Computed values

formula, symmetry, system, theory, remark, result, measured
BiNiI, P4/nmm, -, "a learned potential, on a structure that the potential relaxed and DFT didn't", -, "V_MLIP (MLIP-relaxed geometry, not DFT-relaxed) 25.41 Å³ per atom; MLIP formation energy (MLIP-relaxed structure, no DFT relaxation) 0.061 eV atom⁻¹; ΔE_MLIP vs. competing phases (MLIP-relaxed, not DFT-relaxed) 255 meV per atom", -
Sc₂MgGaC, P4/mmm, -, r2SCAN, -, planar-surface αs 50 %; localized surface plasmon resonance quality factor −ε1/ε2 at 633 nm 0.00; reflectance (633 nm) 45 %, -
TeI₃Br, Immm, -, "r2SCAN with independent particles and optB86b-vdW's gap, where absorption reaches 1 per μm", "by direct transitions alone, 0.27 eV above the indirect gap", E(α = 1 μm⁻¹) 0.50 eV, -
La₃NpO₈, Cmc2₁, -, r2SCAN, -, net magnetic moment μ 0.00 μ_B/atom, -
Ba2MgTeO6, Fm-3m, -, HSE06, -, calculated minimum direct band gap 4.11 eV; calculated band gap with SOC 4.11 eV; density ρ 6.48 g/cm³; decomposition energy (negative if stable) -63 meV per atom, -
RbAuI3, C2/m, -, r2SCAN+rVV10, -, density ρ 5.54 g/cm³; decomposition energy (negative if stable) -10 meV per atom; cohesive energy per atom 2.55 eV atom⁻¹, -
Ca₂HgN, Cmcm, -, r2SCAN, -, net magnetic moment μ 0.00 μ_B/atom, -
LiPdZn₂, Fm3̄m, -, r2SCAN, -, planar-surface αs 17 %; localized surface plasmon resonance quality factor −ε1/ε2 at 633 nm 3.85; reflectance (633 nm) 89 %; visible light transmittance of a film 10 nm thick 50 %, -
Au₃InSb₂, P6̄2m, -, r2SCAN+rVV10, -, average 700–1350 nm optical absorption per particle volume for a small spherical nanoparticle in water 3.0 μm² per μm³; average 400–700 nm optical absorption per particle volume for a small spherical nanoparticle in water 14.9 μm² per μm³, -
Ca2Cu, Pnma, -, r2SCAN+rVV10, -, "planar-surface αs 26 %; localized surface plasmon resonance quality factor −ε1/ε2 at 300 nm 0.39; principal plasma energy ratio ħω_p,mid/ħω_p,max 0.98", -
Ca₃PtN₄, Immm, -, r2SCAN+rVV10, -, net magnetic moment μ 0.00 μ_B/atom, -
Li₂MgSiS₄, I4̄2m, -, r2SCAN, -, calculated minimum direct band gap 3.86 eV, -
KPd3Bi4, P-3m1, -, r2SCAN, -, ΔHf -0.32 eV atom⁻¹, -
K₆Na(AsF₆)₇, P3̄, -, r2SCAN+rVV10, -, cell volume per atom 16.3 Å³ per atom, -
Ag₂BiInS₄, P2/m, -, r2SCAN, -, cell volume per atom 21.1 Å³ per atom, -
Ac₃Al₂S₇, P6₃, -, r2SCAN, -, largest atom-resolved magnetic moment 0.15 μ_B; μ0M 0.00 T; absolute value of the spin polarization at EF 0.0 %, -
KAuMoO4, Cmcm, -, r2SCAN+rVV10, -, cell volume per atom 19.1 Å³ per atom, -
MgB₈O₆, C2/m, temperature: 300, "Boltzmann equation in PET-MAD, on a structure that the potential relaxed and DFT didn't", -, MLIP-BTE ⟨κ_lat⟩ at 300 K 26.30 W m⁻¹ K⁻¹; largest eigenvalue of the κl tensor at 300 K (MLIP + BTE) 33.51 W m⁻¹ K⁻¹; lowest principal lattice thermal conductivity (LTC) at 300 K from a phonon BTE calculation with a machine learning potential (MLP) 13.51 W m⁻¹ K⁻¹; highest-to-lowest directional ratio of lattice thermal conductivity κl at 300 K obtained by solving the BTE with a machine learning potential (MLP) 2.48; MLIP-BTE average κ_lat at 300 K with no isotope scattering 27.67 W m⁻¹ K⁻¹; MLIP-predicted mean relative line width of the phonon modes at 300 K from the Peierls-Boltzmann equation 0.7 %, -
TaNbS₂Cl₂, Pm, -, vdW-DF-cx, -, density ρ 5.63 g/cm³; decomposition energy (negative if stable) 117 meV per atom; DOS at the Fermi level 0.19 per eV per atom, -
CaMg₂Cu₂, I4/mmm, -, BEEF-vdW, -, density ρ 3.33 g/cm³; DOS at the Fermi level 0.48 per eV per atom, -
Nb₂VN₅, Cmcm, -, r2SCAN, -, net magnetic moment μ 0.00 μ_B/atom, -
CrNbN2, P63/mmc, -, HSE06, -, calculated energy band gap 0.06 eV, -
indium sulfide, Imm2, element: In, "PBEsol, harmonic", -, "lowest q = 0 optical phonon frequency ω calculated with PBEsol (imaginary frequencies given as negative) 39 1/cm; GGA-PBEsol frequency of the top Gamma-point phonon excluding the LO shift 347 1/cm; PBEsol frequency of the softest cell-doubling mode (negative values denote imaginary modes) 21 1/cm; GGA-PBEsol frequency of the leading phonon instability (negative, 0 if absent) 0 1/cm; upper edge of the PBEsol phonon spectrum 371 1/cm; average phonon frequency (PBEsol) 187 1/cm", "In2S3 (tetragonal defect spinel, I41/amd): highest zone-centre phonon = 367 cm⁻¹ (Raman scattering)"
Na2TiO3, P21/c, gap: G0W0, G₀W₀@r2SCAN, -, calculated minimum direct G0W0 band gap without excitonic effects 6.43 eV, -
LiAlGe, F-43m, -, r2SCAN, -, net magnetic moment μ 0.00 μ_B/atom, -
ZrRhBi, F-43m, -, HSE06, -, calculated minimum direct band gap 1.73 eV, -
CaMgCu₂As₂, P3̄m1, -, r2SCAN, -, net magnetic moment μ 0.00 μ_B/atom, -
K₂HfAs₂O₆, R3̄m, -, r2SCAN, -, calculated energy band gap 3.86 eV, -
Ca₂AlNbO₆, R3̄, -, r2SCAN, -, density ρ 4.43 g/cm³; decomposition energy (negative if stable) 10 meV per atom; cohesive energy per atom 6.40 eV atom⁻¹, -
Bf-titanium monoboride, -, -, "phonons alone in PBEsol, at 300 K", -, electron mean free path λ (300 K) 7.5 nm, -
BiCdO₂Cl, P2₁/m, -, r2SCAN+D4, -, cell volume per atom 18.7 Å³ per atom, "volume = 18.65 Å³/atom (293 K, diffraction)"
MgS2O7, P-1, -, r2SCAN+rVV10, -, ΔHf -1.83 eV atom⁻¹, -